How well do first-principles methods describe EuH2 (Pnma)?

Volume
- calculated, PBE: 13.26 Å³/atom
- calculated, PBEsol: 12.38 Å³/atom
- calculated, SevenNet-l3i5+D3(BJ) (machine-learned potential): 12.91 Å³/atom
- calculated, HSE06: 14.03 Å³/atom
- calculated, r2SCAN: 13.36 Å³/atom
- calculated, MACE-MPA-0+D3(BJ) (machine-learned potential): 12.88 Å³/atom
- calculated, MACE-MPA-0 (machine-learned potential): 13.47 Å³/atom
- calculated, r2SCAN+rVV10: 13.1 Å³/atom
- calculated, PET-OMat-S (machine-learned potential): 13.48 Å³/atom
- measured: 14.20 Å³/atom (diffraction)

Bulk modulus
- calculated, r2SCAN: 44.9 GPa
- measured: 39.9 GPa (powder, compression in helium)

Curie-Weiss temperature
- calculated, HSE06: 48 K
- measured: 25 K (polycrystal, inverse susceptibility)

Band gap
- calculated, r2SCAN+rVV10: 0.37 eV
- calculated, r2SCAN: 0.40 eV
- calculated, mBEEF: 0.33 eV
- calculated, PBEsol: 0.16 eV
- calculated, PBEsol+U+SOC: 0.87 eV
- calculated, HSE06: 1.49 eV
- calculated, PBE: 0.23 eV
- measured: 1.85 eV (optical absorption)